Computed values

According to DFT-r2SCAN, hexagonal Ti2Fe3Si (P6_3/mmc, hexagonal) has a maximum local moment m_max of 2.14 μ_B, a net magnetization of 0.61 T and a magnitude of the spin polarization at the Fermi level of 34 %.

According to DFT-HSE06, orthorhombic ordered MgSe0.8S0.2 (Cmc2_1, orthorhombic) has a calculated bandgap of 3.69 eV.

According to r2SCAN+rVV10, scheelite-type KTcO4 has an E_f of -1.86 eV per atom. In the lab, KTcO4 (I41/a) shows a formation enthalpy of -1022 kJ/mol (assessed cycle from measured solution and combustion enthalpies).

At the DFT-r2SCAN level, a neutral vacant Cu site in monoclinic Cu2ZnSiTe2S2 (C2, monoclinic) (Cu-rich chemical potentials) shows an E_form of 0.22 eV.

At the r2SCAN+rVV10 level, wolframite-type ZnWO4 shows an E_f of -2.18 eV per atom. Experimentally, it has a formation enthalpy of -1231 kJ/mol (298 K, Kubaschewski's thermochemical tables).

According to DFT-r2SCAN, tetragonal ordered Hg0.5Zn0.5GeAs2 (I-4, tetragonal) has a calculated bandgap of 0.00 eV.

According to r2SCAN+rVV10, the (102) surface plane of tetragonal Cu2BeGeSe4 (I-42m, tetragonal) has a semilocal electron affinity χ = E_vac − EC of 4.82 eV and an ionization potential (semilocal DFT) of 5.01 eV.

According to DFT-r2SCAN, the (11-2) surface of Cs24Pr7AlO24 (Cm) (remark: perhaps lowered by a distortion) has an E_surf of 0.23 J/m².